Computed values

compound  symmetry  case  functional  remark  result  observed
Fe5Si  C2/m, monoclinic  -  DFT (PBEsol)  -  volume 10.7 Å³ per atom  -
LaPd2Au  R-3m, rhombohedral  -  r2SCAN meta-GGA  -  resistivity from phonons at 300 K (in the basal plane) 15.00 μΩ cm; resistivity from phonons at 300 K (along c) 46.52 μΩ cm; electron-phonon coupling constant λ 0.390; electrons' mean free path at 300 K 7.642 nm  -
Al4P3Sb  Amm2, orthorhombic  uniaxial strain ∥ [100]: -2.4%  r2SCAN meta-GGA  -  lattice constant a 3.895 Å; lattice constant b 8.001 Å; lattice constant c 11.42 Å; density 3.010 g/cm³; mean distance to the nearest neighbour 2.399 Å; shortest distance from P to its first shell of neighbours 2.356 Å  -
NiIn2SnBi  P3m1, trigonal  -  PET-OMat-S (machine-learned potential)  -  formation energy 0.05 eV per atom  -
ZnPbBr4  P2/m  -  r2SCAN+D3(BJ)  -  volume 30.1 Å³ per atom  -
Sc2HfS4  Cmmm, orthorhombic  -  DFT (PBEsol)  -  volume 18.9 Å³ per atom  -
PtIrCu2  Fm-3m  on the lattice of PtAgCu2  WC  -  density of states within about 0.2 eV of the Fermi level 1.775 states/eV per atom; mean Fermi velocity 2.325 10⁵ m/s; largest spin moment on one atom 0.000 μB  -
Ba2ZrPbO6  Fm-3m  +1% uniaxial strain along [111]  HSE06+BSE  -  refractive index at 589 nm with excitons 2.233  -
ZrCoAs  F-43m  +2.4% biaxial strain in the (001) plane  TASK  -  computed smallest direct gap 2.200 eV  -
Pb2NiF6  P-3, trigonal  -  BEEF-vdW  -  bulk modulus 47 GPa  -
Pd5Mg  Cmmm, orthorhombic  -  r2SCAN meta-GGA  -  computed band gap 0.00 eV  -
TiSnTaSe6  P3m1, trigonal  -  BEEF-vdW  -  density of states within about 0.2 eV of the Fermi level 0.382 states/eV per atom  -
MoZn2Al  P4/mmm, tetragonal  applied [100]–[001] shear of +4.5%  DFT (PBEsol)  -  density of states within about 0.2 eV of the Fermi level 0.651 states/eV per atom; mean Fermi velocity 3.337 10⁵ m/s; energy relative to the unstrained cell 9.461 meV/atom; shear stress 4.751 GPa  -
In2BiSbS2  Cm, monoclinic  -  HSE06+D3(BJ)  -  computed band gap 1.19 eV  -
Zr3Hf2NbN6  P3m1, trigonal  -  MACE-MPA-0 (machine-learned potential)  -  formation energy -1.65 eV per atom  -
cubic indium phosphide  F-43m, cubic  -2.25% equibiaxial strain in (110)  r2SCAN meta-GGA  -  volume 25.0 Å³ per atom  unstrained InP (F-43m): volume 25.03 Å³/atom (diffraction)
Hf3TiC4  Cmmm  -  HSE06 hybrid DFT  -  formation energy -1.00 eV per atom  -
Au4Se4IBr3  P1, triclinic  -  HLE16  doubtful  hole mass (harmonic mean over directions) 2.174 m_e  -
Al2S2ClBr  Cm, monoclinic  +2.4% biaxial (010) strain at constant perpendicular cell length  HISS  -  computed smallest direct gap 5.020 eV  -
Ti4Fe  I4/m, tetragonal  +0.8% equibiaxial strain in (001)  BEEF-vdW  -  volume 15.5 Å³ per atom  -
Au3Cu5  Cmmm, orthorhombic  -  WC  -  density of states within about 0.2 eV of the Fermi level 0.299 states/eV per atom  -
HgSnSe  Cmme  +2% biaxial strain in the (001) plane, other dimensions held  rVV10  -  lowest optical phonon at the zone centre (negative if imaginary) -60.73 cm⁻¹  -
CaAg2Ge2  I4/mmm, tetragonal  uniaxial strain ∥ [110]: +1%  DFT (PBEsol)  -  density of states within about 0.2 eV of the Fermi level 0.289 states/eV per atom; energy relative to the unstrained cell 0.342 meV/atom; uniaxial stress, positive in tension 0.537 GPa  -
BaCdCu2P2  P-3m1, trigonal  -  DFT (PBEsol)  -  bulk modulus 84 GPa  -